Compound; Symmetry; Case; Theory; Remark; Result; experimental value
C₂Si₅Sn; Pmm2; [010], [100] shear strain component = +5.4%; SCAN+rVV10; -; "density of states N(E) averaged over approximately EF ± 0.2 eV 0.263 states/eV per atom; strain energy Es 11.19 meV/atom; τ_shear 4.359 GPa"; -
HfFe3PtNi; Pmm2; at 2.5 GPa; HSE06; -; "density of states N(E) averaged over approximately EF ± 0.2 eV 0.346 states/eV per atom; spin polarization near EF -13.27 %; largest local spin magnetic moment μ_spin 3.321 Bohr magnetons"; -
2H-TaSe2; P63/mmc; +2.4% uniaxial strain along [1-100]; MS-PBEl; -; density of states N(E) averaged over approximately EF ± 0.2 eV 0.788 states/eV per atom; -
In; Pa-3; -; WC; -; density of states N(E) averaged over approximately EF ± 0.2 eV 0.450 states/eV per atom; -
CuHf₅Mn₄; P4/mmm; -; N12; -; "density of states N(E) averaged over approximately EF ± 0.2 eV 1.034 states/eV per atom; spin polarization near EF -32.70 %; largest local spin magnetic moment μ_spin 0.761 Bohr magnetons"; -
ε-Ti2N; P42/mnm; +3% shear strain between [110] and [001]; PBEsol; -; "density of states N(E) averaged over approximately EF ± 0.2 eV 0.479 states/eV per atom; strain energy Es 5.061 meV/atom; τ_shear 4.472 GPa"; -
AsBGa₄N₄; R3m; external pressure of 4 GPa; rev-vdW-DF2; -; density of states N(E) averaged over approximately EF ± 0.2 eV 0.135 states/eV per atom; -
LaScSb; I4/mmm; -; r2SCAN+SOC; -; density of states N(E) averaged over approximately EF ± 0.2 eV 1.281 states/eV per atom; -
InMnRh₂; P4/mmm; biaxially strained by -1% in the (001) plane; WC; -; "density of states N(E) averaged over approximately EF ± 0.2 eV 0.667 states/eV per atom; mean Fermi speed 2.488 10⁵ m/s; spin polarization near EF 70.03 %; largest local spin magnetic moment μ_spin 3.622 Bohr magnetons"; -
Se₄Sn₂Te₂W; P3m1; -; rev-vdW-DF2; -; density of states N(E) averaged over approximately EF ± 0.2 eV 0.409 states/eV per atom; -
TiPt2Al5; I4/mmm; +1.2% uniaxial strain along [100]; MN12-L; -; density of states N(E) averaged over approximately EF ± 0.2 eV 0.278 states/eV per atom; -
Cu₄MoNi₃; P4̄m2; -; LDA; -; "density of states N(E) averaged over approximately EF ± 0.2 eV 1.148 states/eV per atom; Hill shear modulus 60.20 GPa; VRH Young's modulus 165.8 GPa; elastic stiffness c11 275.5 GPa; elastic stiffness c12 185.2 GPa; elastic stiffness c13 209.2 GPa"; -
W3Co2Cu3; P-62m; on the lattice of Ti3Co2Cu3; BLYP; doubtful: the average over energy may be far from the value at the Fermi level itself, and can even change the other way; density of states N(E) averaged over approximately EF ± 0.2 eV 0.865 states/eV per atom; -
Au₃Co; Pm3̄m; cell parameters taken from CoPt₃; r2SCAN+rVV10; -; "density of states N(E) averaged over approximately EF ± 0.2 eV 0.334 states/eV per atom; mean Fermi speed 7.228 10⁵ m/s; largest local spin magnetic moment μ_spin 1.951 Bohr magnetons"; -
TaCoNiPt; F-43m; -; v2-sregTM; -; "density of states N(E) averaged over approximately EF ± 0.2 eV 0.626 states/eV per atom; mean Fermi speed 3.021 10⁵ m/s"; -
NiPt; P2₁3; -; PBEsol; -; "density of states N(E) averaged over approximately EF ± 0.2 eV 1.482 states/eV per atom; spin polarization near EF -63.36 %; largest local spin magnetic moment μ_spin 0.769 Bohr magnetons"; Ni0.5Pt0.5 (alloy, Fm-3m): ordered moment 0.28 μB (for Ni, magnetic diffuse neutron scattering)